Computed values

1. YAu2 [I4/mmm], in the ScAu2 lattice: PET-OMAD-S (machine-learned potential) (remark: without LO-TO splitting) highest zone-center phonon frequency 222 cm-1
2. zinc-blende cadmium sulfide [F-43m]: GGA-PBEsol (remark: without LO-TO splitting) highest zone-center phonon frequency 232 cm-1; vs measured: CdS (F-43m): highest zone-centre phonon = 246 cm⁻¹ (film, 4.1 nm, 100 K, in situ resonant Raman)
3. rock-salt silver chloride, at 6 GPa: PET-OMAD-S (machine-learned potential) (remark: without LO-TO splitting) highest zone-center phonon frequency 156 cm-1; vs measured: AgCl (Fm-3m) at ambient pressure: highest zone-centre phonon = 119 cm⁻¹ (25 K, far-infrared reflection)
4. B1 scandium antimonide, at 1.5 GPa: GGA-PBEsol (remark: without LO-TO splitting) highest zone-center phonon frequency 230 cm-1